DFT results

trigonal Li$_2$PbF$_6$(10$\bar{1}$0) surface in P$\bar{3}$1m, trigonal by r2SCAN => surface energy 0.37 J/m2
triclinic Gd$_3$CuO$_6$ in P$\bar{1}$, triclinic by HSE06 => theoretical band gap 2.17 eV
tetragonal Cu$_2$BeGeSe$_4$ in I$\bar{4}$, tetragonal by r2SCAN => magnetic moment 0.00 μB/atom
tetragonal MnGaSi(100) surface in P4/nmm, tetragonal by r2SCAN => work function 4.71 eV
hexagonal Ta$_4$AlC$_3$ in P6$_3$/mmc, hexagonal, compare: mixture by LDA => volume in LDA 12.37 Å³ per atom, formation energy in LDA -0.661 eV per atom [experiment: volume 12.64 Å³/atom (293 K, diffraction)]
CsAuTe in Pmma by r²SCAN+rVV10 => magnetic moment 0.00 μB/atom
Zr4CuGa in I422 by r2SCAN => magnetic moment 0.00 μB/atom
tetragonal V$_4$Zn$_5$ in I4/mmm, tetragonal by r2SCAN => density 7.13 g/cm³, energy above competing phases 17 meV/atom, cohesive energy 2.98 eV/atom, states at Fermi level 0.55 per eV per atom
Hf2ZrN4 in Cmcm, (001) surface by r²SCAN+rVV10 => surface energy 1.89 J/m2
orthorhombic MnPt$_3$Cu$_4$ in Immm, orthorhombic by r2SCAN => bulk modulus 191 GPa
orthorhombic Ca$_2$SnO$_4$ in Pbca, orthorhombic, no spin by r²SCANh => theoretical band gap 4.69 eV [experiment: Ca2SnO4 (Pbam): band gap 5.05 eV]
orthorhombic BaHgS$_2$ in Pmc2$_1$, orthorhombic by r²SCAN+rVV10 => magnetic moment 0.00 μB/atom